Calculated properties

L12 Ni<sub>3</sub>Pt (#221), at 4 gigapascals / GGA-PBE / lattice constant a 3.633 Å / density 12.86 g/cm³ / mean distance to the nearest neighbour 2.569 Å / shortest distance from Ni to its first shell of neighbours 2.569 Å / longest distance from Ni to its first shell of neighbours 2.569 Å / change in volume -1.821 % [measured: Ni3Pt (Pm-3m) at ambient pressure: a = 3.646 Å (295 K)]
V<sub>3</sub>TiO<sub>8</sub> (#8), under biaxial strain of -3.6% in the (001) plane / r²SCAN / lattice constant a 11.59 Å / lattice constant b 3.574 Å / lattice constant c 6.700 Å / density 4.088 g/cm³ / mean distance to the nearest neighbour 1.791 Å / shortest distance from V to its first shell of neighbours 1.660 Å
Al<sub>2</sub>YLaO<sub>6</sub> (#155), under biaxial strain of +2.4% in the (0001) plane / GGA-PBE / lattice constant a 5.491 Å / lattice constant c 12.86 Å / density 5.603 g/cm³ / mean distance to the nearest neighbour 2.032 Å / shortest distance from Y to its first shell of neighbours 2.321 Å / longest distance from Y to its first shell of neighbours 2.321 Å
ZnNi<sub>2</sub>Ca<sub>5</sub> (#140) / GGA-PBE / lattice constant a 7.613 Å / lattice constant c 14.62 Å
ordered Ni<sub>3</sub>Ga<sub>0.5</sub>Al<sub>0.5</sub> (#123) / GGA-PBEsol / lattice constant a 3.523 Å / lattice constant c 7.051 Å / density 8.516 g/cm³ / mean distance to the nearest neighbour 2.490 Å / shortest distance from Ni to its first shell of neighbours 2.489 Å / longest distance from Ni to its first shell of neighbours 2.495 Å
Hf3AuZn2 (P-3m1), +1% uniaxial strain along [0001] / GGA-PBEsol / lattice constant a 4.647 Å / lattice constant c 5.781 Å / density 13.26 g/cm³ / mean distance to the nearest neighbour 2.845 Å / shortest distance from Au to its first shell of neighbours 2.865 Å / longest distance from Au to its first shell of neighbours 2.890 Å
Al<sub>8</sub>NiCo<sub>2</sub>Fe (#123), at 4 gigapascals / GGA-PBEsol / lattice constant a 5.569 Å / lattice constant c 5.557 Å / density 4.319 g/cm³ / mean distance to the nearest neighbour 2.406 Å / mean distance from the Al site to its 4 nearest neighbours 2.410 Å
Sr3RhFeO6 (R-3c) / PBE+U / lattice constant a 9.686 Å / lattice constant c 11.10 Å
NbMoSe4 (Pmma), at 2 GPa / rVV10 / lattice constant a 12.63 Å / lattice constant b 3.403 Å / lattice constant c 5.904 Å / density 6.603 g/cm³ / mean distance to the nearest neighbour 2.582 Å
PtWTa<sub>2</sub>Si<sub>4</sub> (#6), ε_[010] = -1.5%, uniaxial / GGA-PBE / lattice constant a 4.762 Å / lattice constant b 4.119 Å / lattice constant c 6.266 Å / density 11.68 g/cm³ / mean distance to the nearest neighbour 2.504 Å / shortest distance from W to its first shell of neighbours 2.457 Å
FeCoNi (P3m1), +1.5% biaxial strain in the (0001) plane / GGA-PBE / lattice constant a 2.536 Å / lattice constant c 6.132 Å / density 8.431 g/cm³ / mean distance to the nearest neighbour 2.506 Å / shortest distance from Ni to its first shell of neighbours 2.504 Å / longest distance from Ni to its first shell of neighbours 2.536 Å
GeSiC2 (P-6m2) / r²SCAN+rVV10 / lattice constant a 3.150 Å / lattice constant c 6.987 Å / density 3.449 g/cm³ / mean distance to the nearest neighbour 1.819 Å